{"formula": "Ba2AuO2F", "sg": "R-3m", "xc": "GGA-PBEsol", "V/N [Å³ per atom]": 21.9}
{"formula": "CoIn2Cu", "sg": "P4/mmm", "xc": "SevenNet-0 (machine-learned potential)", "remark": "not the ground state", "V/N [Å³ per atom]": 16.2}
{"formula": "Mg-Hf-Zn compound MgHfZn", "sg": "P4/nmm, no. 129", "xc": "DFT-LDA", "V/N [Å³ per atom]": 18.1}
{"formula": "NaAsSe₃", "sg": "C2/m, no. 12", "xc": "HSE", "V/N [Å³ per atom]": 28.2}
{"formula": "V-Fe compound VFe", "sg": "P2₁/m, no. 11", "xc": "GGA-PBEsol", "remark": "not the ground state", "V/N [Å³ per atom]": 11.5, "experiment": "VFe (Pm-3m): volume 12.32 Å³/atom (diffraction)"}
{"formula": "GeBi₄Te₇", "sg": "P3̄m1, no. 164", "case": "uniaxial strain ∥ [112̄0]: -2.4%", "xc": "rVV10", "V/N [Å³ per atom]": 34.5}
{"formula": "LaP₂O₄I", "sg": "P4/mmm, no. 123", "xc": "GGA-PBEsol", "V/N [Å³ per atom]": 15.1}
{"formula": "Ag₄SnSb (silver tin antimonide)", "sg": "C2/m, no. 12", "xc": "r²SCAN", "V/N [Å³ per atom]": 20.7}
{"formula": "Pd-Sn compound Pd₃Sn", "sg": "I4/mmm, no. 139", "xc": "GGA-PBEsol", "V/N [Å³ per atom]": 15.7, "experiment": "Pd3Sn (Pm-3m): volume 15.61 Å³/atom (diffraction)"}
{"formula": "Cs2RbAsF6", "sg": "Fm-3m", "case": "+1.6% uniaxial strain along [110]", "xc": "HSE", "V/N [Å³ per atom]": 21.6}
{"formula": "CGe₃Si₈", "sg": "P3m1, no. 156", "xc": "r²SCAN", "V/N [Å³ per atom]": 19.1}
{"formula": "RhCu2Ga", "sg": "P4/mmm", "xc": "SCAN", "V/N [Å³ per atom]": 12.6}